r2SCAN predicts that Sn4SbAs2 (Ama2) has a density of states within about 0.4 eV of the Fermi level of 0.379 states/eV per atom.

r2SCAN+D3(BJ) gives C7H5Br2NO2 (P-1) (at 2 GPa) a volume of 10.8 Å³ per atom. Measurements on C7H5Br2NO2 (P-1) at ambient pressure find a volume of 12.35 Å³/atom (293 K, diffraction).